{"compound": "CaMg₂Cu₄ (101) surface", "space_group": "#140", "system": "11.1 Å thin film", "method": "r2SCAN", "WF [eV]": 3.65}
{"compound": "Ga3Al5As6Sb2", "space_group": "Cm", "system": "Si substituting for Sb (next to 3 Al and 1 Ga), 1 in 6", "method": "HSE06", "remark": "doubtful: it includes the strain energy of another functional's geometry", "substitution energy E_sub [eV]": 1.04}
{"compound": "InGa₃AlP₅", "space_group": "#1", "system": "neutral indium monovacancy, 40 atoms per supercell, pure elements as reference", "method": "r2SCAN", "ΔEf [eV]": 4.37}
{"compound": "Ti₂TaCo₃", "space_group": "#123", "system": "niobium atom occupying a titanium lattice site, on 1 of 8 sublattice sites", "method": "HSE06", "remark": "doubtful: it includes the strain energy of another functional's geometry", "substitution energy E_sub [eV]": 1.52}
{"compound": "La₂C₂O (010) surface", "space_group": "#15", "system": "6.4 Å thin film", "method": "PBEsol", "mean density of states in a window of roughly ±0.2 eV centred on EF [states/eV per atom]": 0.511}
{"compound": "AgAlS2", "space_group": "P3m1", "system": "Te substituting for S (4-fold site), 12.5% Te", "observed": "undoped AgAlS2 (I-42d): band gap 3.13 eV (single crystal, room-temperature gap)", "method": "AM05", "calculated largest eigenvalue gap in the neighborhood of the Fermi level [eV]": 1.025, "calculated energy of the lowest unoccupied state relative to the highest occupied state [eV]": 1.025}
{"compound": "TaNiAl₆", "space_group": "#5", "method": "PBEsol", "enthalpy of formation [eV atom⁻¹]": -0.25}
{"compound": "Cd₃HgO₄ (010) surface", "space_group": "#31", "system": "12.7 Å thin film", "method": "PBEsol", "electron affinity χ [eV]": 5.77}